crystal & symmetry & functional & volume [Å³ per atom] & experiment \\
\hline
AgBS2 & P21 & DFT (r2SCAN) & 19.2 & - \\
TlAg3Al2F10 & Pmm2 & vdW-DF3-opt1 & 15.0 & - \\
NiCuAl$_{2}$ & R3m & DFT (r2SCAN) & 13.1 & - \\
V$_{4}$Mo$_{5}$ & I4/mmm & PET-MAD-S 1.6 (machine-learned potential) & 14.6 & - \\
ilmenite-type NaMnCl$_{3}$ & - & DFT (PBEsol) & 22.7 & volume 23.36 Å³/atom (diffraction) \\
Zr3AlO & Cmcm & hybrid DFT (HSE06) & 17.1 & - \\
Li$_{2}$O & P4$_{2}$/mnm & DFT (PBEsol) & 9.4 & Li2O (Fm-3m): volume 8.19 Å³/atom (diffraction) \\
ZrCoPt$_{2}$ & I4/mmm & DFT (PBEsol) & 15.1 & - \\